At the r²SCAN+rVV10 level, C14H10FNO2 [P-1, #2] shows a hole effective mass at 18° from [10−1] of 5.0 m_0, a hole effective mass at 8° from [111] of 14 m_0 and a hole effective mass at 13° from [1−10] of 17 m_0.

At the r²SCAN level, Cs7Cu6F19 [P21/c, #14] shows a mean atomic volume of 17.7 Å^3/atom. Experiment gives it a volume of 17.63 Å³/atom (diffraction).